AgKF6 (No. 166) | PBEsol (remark: doubtful) | effective mass of electrons: 2.71 m₀
In2SnGeTe6 (P31m) | HSE06+D3(BJ) | calculated band gap: 0.51 eV
ZnCdMg2SeS3 (No. 8) | vdW-DF-C09 | cell volume per atom: 23.5 A^3/atom
Mo2CSi (No. 194) | r2SCAN | cell volume per atom: 12.8 A^3/atom
ZrSiC2 (No. 186), (0001) plane strained biaxially by -2.25%, remaining dimensions unchanged | vdW-DF2 | calculated direct band gap: 0.948 eV
Hg7Se6Te (No. 160), P = 0.5 GPa | r2SCAN | cell volume per atom: 30.1 A^3/atom
SnPb5S2Te4 (No. 6), (100)-plane biaxial strain: -2.4% | r2SCAN | cell volume per atom: 31.5 A^3/atom
SbAuNiSn (No. 156) | PBEsol+DMFT | maximum dynamically screened moment of a d shell in the paramagnetic state: 0.054 μ_B | largest unscreened (instantaneous) d-shell local moment: 0.952 μ_B | quasiparticle mass enhancement 1/Z: 1.107
SrPtSn2Si (I4mm) | HSE06 (remark: without LO-TO splitting) | ω_max(Γ): 358 1/cm
Au3Sc2Y (No. 123) | LDA | DOS near E_F (about ±0.2 eV): 0.721 states/eV per atom
Cs3SO4H (No. 215) | AM05 (remark: without LO-TO splitting) | ω_max(Γ): 1034 1/cm
TaVP2 (No. 164) | r2SCAN | DOS near E_F (about ±0.2 eV): 0.519 states/eV per atom | mean Fermi speed: 2.825 10⁵ m/s | unscreened plasma energy averaged over polarisation directions: 3.311 eV | bare in-plane plasma frequency ω_p,ab: 3.392 eV | ρ_0λ averaged over transport directions: 15.99 10⁻¹⁶ Ω m² | ρλ figure of merit for basal-plane transport: 15.35 10⁻¹⁶ Ω m²
CsCl-type RhMn, (110) plane strained biaxially by +2.4%, remaining dimensions unchanged | HSE06 | lowest Γ-point phonon frequency excluding acoustic modes (imaginary reported as negative): 188.2 1/cm
ZrTa2C2 (Immm) | HSE06 | DOS near E_F (about ±0.2 eV): 0.257 states/eV per atom
MnZn12 (Im-3) | PBEsol | total magnetic moment per atom: 0.16 Bohr magnetons per atom
Sc4Se3STe2 (C2), +1% biaxial strain in the (010) plane | r2SCAN (remark: without LO-TO splitting) | ω_max(Γ): 289 1/cm
InCa2CsCl6 (No. 146) | LDA | calculated direct band gap: 3.611 eV
Hf3STe3Se2 (No. 1) | r2SCAN+D3(BJ) | E_mix (ref. Hf3SSe5 and Hf3STe5, both R3): 6.442 meV/atom
gamma-GaSe, +2% [1-100] uniaxial strain | SevenNet-l3i5+D3(BJ) (machine-learned potential) | cell volume per atom: 24.8 A^3/atom [measured: unstrained GaSe (P63/mmc): volume = 24.24 Å³/atom (diffraction)]
NaSrTeI (R3m), on the lattice of NaCaTeI | PBEsol | calculated direct band gap: 2.593 eV
ScGeSbTe4 (No. 160) | LDA | ΔH_f: -0.50 eV/atom
Li2RbCsTe2 (No. 99) | PET-OMat-S (machine-learned potential) | modulus of rigidity (Hill average): 9.32 GPa | Young's modulus E in the Hill approximation: 23.41 GPa | elastic modulus C11: 32.19 GPa | elastic modulus C12: 8.98 GPa | elastic modulus C13: 10.22 GPa | elastic modulus C33: 22.26 GPa
D022 Pt3V, (100)-plane biaxial strain: +3% | PBEsol+DMFT | calculated band gap: 0.00 eV
ZnCo3 (No. 123) | PBEsol+DMFT | maximum dynamically screened moment of a d shell in the paramagnetic state: 0.862 μ_B | largest unscreened (instantaneous) d-shell local moment: 1.640 μ_B | quasiparticle mass enhancement 1/Z: 2.465
HgAg2O4 (No. 88) | PET-OMat-S+D3(BJ) (machine-learned potential) | lowest Γ-point phonon frequency excluding acoustic modes (imaginary reported as negative): 60.76 1/cm | lattice thermal conductivity at 300 K, averaged over x, y and z: 3.715 W/m-K | κ_L (⊥ c, 300 K): 3.757 W/m-K | κ_L along the c axis at 300 K: 3.631 W/m-K | mean phonon thermal conductivity κ_ph at 300 K, excluding phonon-isotope scattering: 3.729 W/m-K
Sr2ScSbO6 (C2/m) | TASK | effective mass of electrons: 0.57 m₀
Be2SSe (No. 122), P = 16 GPa | PBEsol | cell volume per atom: 13.5 A^3/atom
Al2Mo3V3C4 (No. 156) | MS1 | calculated band gap: 0.00 eV
SiO2 (No. 182) | PET-OMat-S (machine-learned potential) | cell volume per atom: 16.2 A^3/atom [measured: SiO2 (P3121): volume = 12.62 Å³/atom (diffraction)]
ZnO (F-43m), -1.2% uniaxial strain along [001] | PBEsol | cell volume per atom: 11.8 A^3/atom [measured: unstrained ZnO (P63mc): volume = 11.90 Å³/atom (293 K, diffraction)]
Cd5Cu (P4/mmm), on the lattice of Au5Cu | PET-MAD-S 1.6 (machine-learned potential) | lowest Γ-point phonon frequency excluding acoustic modes (imaginary reported as negative): 48.61 1/cm
CoIrRuNb (No. 47) | PBEsol | polycrystalline transverse sound velocity: 3.433 km/s | Θ_D (elastic): 477.2 K